| compound | space group | system | functional | V/N [Å^3/atom] | measured |
|---|---|---|---|---|---|
| YSO | Cmce | - | SG4 | 16.0 | - |
| AlP | P42/mnm | -1.5% uniaxial strain along [001] | GFN1-xTB (tight binding) | 22.4 | - |
| Zr3BC3 | P4/mmm | - | BLYP | 12.9 | - |
| LiInS2 | R-3m | - | DFT-PBEsol | 18.3 | LiInS2 (Pna21): volume = 22.43 Å³/atom (diffraction) |
| BaSrPdAl | R3m | - | PET-OMat-S (machine-learned potential) | 37.2 | - |
| NbZr3C2N2 | Cmmm | - | DFT (r2SCAN) | 12.1 | - |
| Sc3RuGaAl2Ge2 | Amm2 | - | DFT (r2SCAN) | 17.4 | - |
| NbSi | Pnma | - | DFT-PBEsol | 15.1 | - |
| AlBNP | P3m1 | - | DFT (r2SCAN) | 11.4 | - |
| Y2HfTiN2O4 | C2 | - | hybrid DFT (HSE06) | 12.2 | - |
| spinel ZnGa2O4 | Fd-3m | - | r2SCAN+D3(BJ)-ATM | 10.3 | - |
| Cd2HgZnSe3S | Pmm2 | +1.2% biaxial strain in the (001) plane | PET-MAD-S 1.6 (machine-learned potential) | 26.6 | - |